rhombohedral Al3CoTi2 in R-3m was studied in TPSS, where its density of electronic states g(E) within roughly 0.2 eV on either side of the Fermi level equals 1.004 states/eV per atom.

Within vdW-DF2, orthorhombic Zn2LiNaAg2Se4 in C222 (on the lattice of K2NaLiZn2Se4) is found to have a density of electronic states g(E) within roughly 0.2 eV on either side of the Fermi level of 0.152 states/eV per atom.

Within r2SCAN meta-GGA, Y4Ga2Al in R-3m is found to have a density of electronic states g(E) within roughly 0.2 eV on either side of the Fermi level of 0.850 states/eV per atom.

Within HSE06 hybrid DFT, LaAu2Si2 in I4/mmm is found to have a density of electronic states g(E) within roughly 0.2 eV on either side of the Fermi level of 0.319 states/eV per atom.

Pb2TiNbO6 in P4/mmm (-1% biaxial strain in the (001) plane) was studied in HISS, where its density of electronic states g(E) within roughly 0.2 eV on either side of the Fermi level equals 0.193 states/eV per atom, its strain energy equals 3.370 meV atom⁻¹ and its avg. in-plane stress (+ = tension) equals -4.269 GPa.

Within MGGAC, orthorhombic Ru2W3Ta in Cmmm is found to have a density of electronic states g(E) within roughly 0.2 eV on either side of the Fermi level of 0.968 states/eV per atom.

Within revTPSS, RhCu3 in Pmm2 is found to have a density of electronic states g(E) within roughly 0.2 eV on either side of the Fermi level of 0.687 states/eV per atom.

Within DFT (PBEsol), hexagonal Ta2N in P63/mmc (on the lattice of Re2N) is found to have a density of electronic states g(E) within roughly 0.2 eV on either side of the Fermi level of 0.427 states/eV per atom.

cubic AlNiRuTi in F-43m was studied in HSE06 hybrid DFT, where its density of electronic states g(E) within roughly 0.2 eV on either side of the Fermi level equals 0.496 states/eV per atom and its ⟨vF⟩ equals 5.677 10⁵ m/s.

Within rev-vdW-DF2, TaNi6Sn in P4/mmm is found to have a density of electronic states g(E) within roughly 0.2 eV on either side of the Fermi level of 0.599 states/eV per atom.

orthorhombic Zn2Ni3La in Cmmm was studied in LDA (VWN), where its density of electronic states g(E) within roughly 0.2 eV on either side of the Fermi level equals 0.641 states/eV per atom.

Within WC, monoclinic ordered Zr0.5Ti1.5C in Pm is found to have a density of electronic states g(E) within roughly 0.2 eV on either side of the Fermi level of 0.607 states/eV per atom.

Within DFT-LDA, tetragonal ZnCu2V in P4/mmm is found to have a density of electronic states g(E) within roughly 0.2 eV on either side of the Fermi level of 0.711 states/eV per atom and a ⟨vF⟩ of 4.326 10⁵ m/s.

Within BLYP, tetragonal RuNb2Ta2 in I4/mmm is found to have a density of electronic states g(E) within roughly 0.2 eV on either side of the Fermi level of 0.694 states/eV per atom.

hexagonal ZnCuAs in P63mc was studied in LAK, where its density of electronic states g(E) within roughly 0.2 eV on either side of the Fermi level equals 0.036 states/eV per atom.

Within HSE06 hybrid DFT, hexagonal GaCdSc in P-6m2 (on the lattice of ScAgGa) is found to have a density of electronic states g(E) within roughly 0.2 eV on either side of the Fermi level of 0.461 states/eV per atom and a ⟨vF⟩ of 6.423 10⁵ m/s.

Within LDA (VWN)+SOC, hexagonal close-packed Ru (+2% uniaxial strain along [1-100], other dimensions held) is found to have a density of electronic states g(E) within roughly 0.2 eV on either side of the Fermi level of 0.828 states/eV per atom and a ⟨vF⟩ of 6.317 10⁵ m/s.

hexagonal Zn3Ti in P63/mmc (on the lattice of ZrZn3) was studied in r2SCAN meta-GGA, where its density of electronic states g(E) within roughly 0.2 eV on either side of the Fermi level equals 0.561 states/eV per atom.

Within mBEEF, tetragonal Mn2LaSi2 in I4/mmm is found to have a density of electronic states g(E) within roughly 0.2 eV on either side of the Fermi level of 0.639 states/eV per atom, an electron spin polarization in an energy window around EF of -51.18 % and a largest atomic spin magnetic moment of 3.790 Bohr magnetons. When it is measured, the ordered moment is 2.4 μB (for Mn, 2 K, neutron diffraction).

Within optB88-vdW, hexagonal CuYP in P-62m is found to have a density of electronic states g(E) within roughly 0.2 eV on either side of the Fermi level of 0.852 states/eV per atom.

Within DFT (PBEsol), monoclinic Zn3AgLa2 in Cm is found to have a density of electronic states g(E) within roughly 0.2 eV on either side of the Fermi level of 0.851 states/eV per atom, a shear modulus (VRH average) of 18.06 GPa, a Hill-averaged Young's modulus of 49.49 GPa, an intraband plasma frequency ωp (isotropic average) of 3.634 eV, a ⟨ρλ⟩ (orientational average) of 13.83 10⁻¹⁶ Ω m² and a VRH Poisson's ratio of 0.370.

Within DFT (PBEsol), Hf3VP4 in P3m1 (on the lattice of Hf3TiP4) is found to have a density of electronic states g(E) within roughly 0.2 eV on either side of the Fermi level of 0.576 states/eV per atom, an electron spin polarization in an energy window around EF of 21.49 % and a largest atomic spin magnetic moment of 0.205 Bohr magnetons.

Within AM05, tetragonal Ga4V2Zn in I4/mmm (on the lattice of MgV2Ga4) is found to have a density of electronic states g(E) within roughly 0.2 eV on either side of the Fermi level of 0.494 states/eV per atom.

orthorhombic AgPdY2 in Amm2 was studied in HSE06 hybrid DFT, where its density of electronic states g(E) within roughly 0.2 eV on either side of the Fermi level equals 0.508 states/eV per atom and its ⟨vF⟩ equals 5.183 10⁵ m/s.

monoclinic Ga2CoRh3 in P2/m was studied in DFT (PBEsol) (remark: doubtful: it relaxed to a cell whose proportions differ from the given one's by over 8%), where its density of electronic states g(E) within roughly 0.2 eV on either side of the Fermi level equals 1.022 states/eV per atom, its electron spin polarization in an energy window around EF equals -72.60 %, its shear modulus (VRH average) equals 63.30 GPa, its Hill-averaged Young's modulus equals 173.4 GPa, its largest atomic spin magnetic moment equals 1.940 Bohr magnetons and its VRH Poisson's ratio equals 0.370.

hexagonal AuHf4GeC2 in P-6m2 was studied in v2-sregTM (remark: doubtful: the average over energy may be far from the value at the Fermi level itself, and can even change the other way), where its density of electronic states g(E) within roughly 0.2 eV on either side of the Fermi level equals 0.452 states/eV per atom.

Fe3N in P6322 was studied in DFT-LDA, where its density of electronic states g(E) within roughly 0.2 eV on either side of the Fermi level equals 0.858 states/eV per atom, its electron spin polarization in an energy window around EF equals -41.05 % and its largest atomic spin magnetic moment equals 1.879 Bohr magnetons. Experiment gives Fe3N (P6322) an ordered moment of 2 μB (powder, for Fe, SQUID magnetometry).

tetragonal NiPt2W in I4/mmm was studied in AM05, where its density of electronic states g(E) within roughly 0.2 eV on either side of the Fermi level equals 0.687 states/eV per atom and its ⟨vF⟩ equals 3.490 10⁵ m/s.

hexagonal GaHf2N in P63/mmc was studied in LAK, where its density of electronic states g(E) within roughly 0.2 eV on either side of the Fermi level equals 0.293 states/eV per atom.

orthorhombic Zr3MgN in Pmmm (-1.2% uniaxial strain along [100]) was studied in HSE06 hybrid DFT, where its density of electronic states g(E) within roughly 0.2 eV on either side of the Fermi level equals 0.364 states/eV per atom, its strain energy equals 1.986 meV atom⁻¹ and its longitudinal stress in uniaxial tension (+) or compression (−) equals -2.612 GPa.

tetragonal In2Pt2CdMg in P-4m2 (+2% biaxial strain in the (001) plane) was studied in r2SCAN meta-GGA, where its density of electronic states g(E) within roughly 0.2 eV on either side of the Fermi level equals 0.408 states/eV per atom and its avg. in-plane stress (+ = tension) equals 2.324 GPa.

Within r2SCAN+rVV10, orthorhombic AlSc3Si2 in Immm is found to have a density of electronic states g(E) within roughly 0.2 eV on either side of the Fermi level of 0.541 states/eV per atom.